DFT results

We ran PET-MAD-S 1.6 (machine-learned potential) on GeAs2S2Te2 (I-4m2) and found that its min. optical phonon freq. at Γ (imag. as negative) is -175.1 cm^-1. When In3GaSe4 (indium gallium selenide) (P3m1) is calculated with DFT-LDA (remark: doubtful: the gap is so narrow that the bands may be crossed or inverted), the calculated VBM–CBM gap is 0.11 eV. We ran DFT-LDA on WS2 (P63/mmc) (on the lattice of WSe2) and found that its stiffness matrix element C33 is 1.39 GPa, its stiffness matrix element C44 is 11.00 GPa and its Poisson's ratio from the Hill-averaged bulk and shear moduli is 0.144. We ran r2SCAN+D3(BJ) on Mo4S7Se (Cm) (+1.6% equibiaxial strain in (100)) and found that its elastic strain energy is 7.589 meV per atom and its average in-plane stress (σxx + σyy)/2 (tensile > 0) is 4.267 GPa. We ran GGA-PBEsol on TiNbSiGe (Pmmm) (+3% uniaxial strain parallel to [001]) and found that its distance from Ge to its farthest first-shell neighbor is 3.034 angstrom and its average transverse strain is -1.140 %. When quaternary Heusler RuFeCoSi is calculated with GGA-PBEsol, the bulk elastic modulus is 247 GPa. We ran GGA-PBEsol on antifluorite Rb2S (Fm-3m) (at 3 GPa) (remark: without LO-TO splitting) and found that its top zone-centre optical mode is 187 cm^-1. Experiment gives CsF (Fm-3m) a volume of 27.11 Å³/atom (diffraction). When CsF (P63/mmc) is calculated with DFT-LDA, the mean atomic volume is 29.6 Å³ per atom. Experimentally, unstrained EuTiO3 (perovskite, slightly tetragonal at low temperature, I4/mcm) has a saturation moment per atom of 1.346 μB (powder, SQUID magnetometry). We ran GGA-PBEsol on EuTiO3 (Pm-3m) (-2.4% biaxial strain in the (110) plane) and found that its net magnetic moment μ is 1.36 μB/atom. When HgMnTe2 (mercury manganese telluride) (Cm) (same cell size and shape as CdMnTe2) is calculated with GGA-PBEsol, the highest spin moment of any atom is 4.086 Bohr magnetons. We ran r2SCAN+SOC on the Ti-Ga-Pb compound Ti6GaPb (P-6m2) (at 2 GPa) and found that its calculated VBM–CBM gap is 0.00 eV. We ran GGA-PBE on TiVO4 (Cm) (+2% uniaxial strain along [010]) and found that its distance from Ti to its farthest first-shell neighbor is 2.148 angstrom and its average transverse strain is -0.550 %.